First-principles data

* ordered Ga0.75Al0.25N (space group #156), -0.8% uniaxial strain along [0001]: DFT (LDA) theoretical smallest valence-to-conduction band gap at the same k-point 2.428 eV; vs observed: Ga0.75Al0.25N (alloy, P63mc): band gap = 3.95 eV (film, 106 nm, 300 K, spectroscopic ellipsometry)
* PbZnSe2 (space group P-6m2): optB88-vdW (remark: doubtful: the gap is so narrow that the bands may be crossed or inverted) theoretical smallest valence-to-conduction band gap at the same k-point 0.256 eV
* BN (space group #187), at 1.5 GPa: HSE06@PBE theoretical smallest valence-to-conduction band gap at the same k-point 5.740 eV; vs observed: BN (hexagonal (layered), P63/mmc): smallest direct gap = 6.42 eV (film, 300 K, photocurrent excitation spectroscopy)
* ordered W0.5Mo0.5Te2 (space group #187): DFT (PBE) theoretical smallest valence-to-conduction band gap at the same k-point 0.816 eV
* ordered MoS1.75Se0.25 (space group #8): r²SCAN+rVV10 theoretical smallest valence-to-conduction band gap at the same k-point 1.514 eV
* BaPbAl4Te8 (space group #89), +3% biaxial strain in the (001) plane, other dimensions held: vdW-DF-cx theoretical smallest valence-to-conduction band gap at the same k-point 1.726 eV
* Pb3HfZr2O9 (space group #156), +3% biaxial strain in the (0001) plane, other dimensions held: HSE06@PBE theoretical smallest valence-to-conduction band gap at the same k-point 4.148 eV
* ordered In0.5Ga0.5N (space group #115), -0.5% biaxial strain in the (001) plane: PBE+D4 theoretical smallest valence-to-conduction band gap at the same k-point 0.308 eV; vs observed: In0.5Ga0.5N (alloy, wurtzite, P63mc): band gap = 1.75 eV (film, 295 K, optical absorption)
* ordered Ga0.2Al0.8As (space group #160), on the lattice of GaAl4P5: DFT (LDA) theoretical smallest valence-to-conduction band gap at the same k-point 1.901 eV
* MgZn5O6 (space group #156), +2% uniaxial strain along [1-100], other dimensions held: HSE06@PBE theoretical smallest valence-to-conduction band gap at the same k-point 2.742 eV
* InGaAl2Sb4 (space group #115): PBE0@PBE theoretical smallest valence-to-conduction band gap at the same k-point 1.607 eV
* ordered In0.25Ga0.75N (space group #7): vdW-DF-cx theoretical smallest valence-to-conduction band gap at the same k-point 0.966 eV; vs observed: In0.25Ga0.75N (alloy, wurtzite, P63mc): band gap = 2.71 eV (film, spectroscopic ellipsometry)
* SnSeS (space group #1), +1% biaxial strain in the (001) plane, other dimensions held: HSEsol theoretical smallest valence-to-conduction band gap at the same k-point 1.629 eV
* ordered MoSe0.5S1.5, nanosheet, -1.2% uniaxial strain along a shortest lattice vector: GFN1-xTB (tight binding) theoretical smallest valence-to-conduction band gap at the same k-point 1.449 eV
* SnO2 (space group #155): GLLB-SC theoretical smallest valence-to-conduction band gap at the same k-point 4.821 eV; vs observed: SnO2 (rutile, P42/mnm): band gap = 3.8 eV (powder, UV-vis-NIR diffuse reflectance)
* ordered Hf0.75Zr0.25O2 (space group #115): GLLB-SC theoretical smallest valence-to-conduction band gap at the same k-point 7.584 eV